Computed values

At the optB86b-vdW level, VNbS2Se2 (P-3m1, trigonal) (spins ferromagnetic) shows an electronic density of states near the Fermi level (within about 0.4 eV) of 0.621 states/eV per atom, a DOS spin polarization near EF of 10.68 % and a maximum spin magnetic moment on a single atom of 0.756 μB. According to PET-OMAD-S (machine-learned potential), Ga2LiPSe2 (I-4m2, tetragonal) has a K0 of 48 GPa. According to TM, Hg2SiTe4 (P1, triclinic) (remark: doubtful) has an effective mass of electrons of 0.20 m_0. According to r2SCAN+rVV10, Ni2RuW5 (P-4m2, tetragonal) has an average volume per atom of 14.2 Å^3/atom. At the HSE06 level, SnCu2As2 (I-42d, tetragonal) shows a calculated Eg of 0.00 eV. At the MACE-MPA-0 (machine-learned potential) level, CdPt4Zn3 (I4/mmm) shows a min. optical phonon freq. at Γ (imag. as negative) of 61.90 cm-1. As measured, SiO2 (C2/m) has a volume of 20.74 Å³/atom (diffraction). At the SevenNet-0 (machine-learned potential) level, SiO2 (C2/m, monoclinic) shows an average volume per atom of 19.3 Å^3/atom. According to r2SCAN+rVV10+SOC, Sn4H8N2S2 (C2/c, monoclinic) has an average volume per atom of 16.3 Å^3/atom.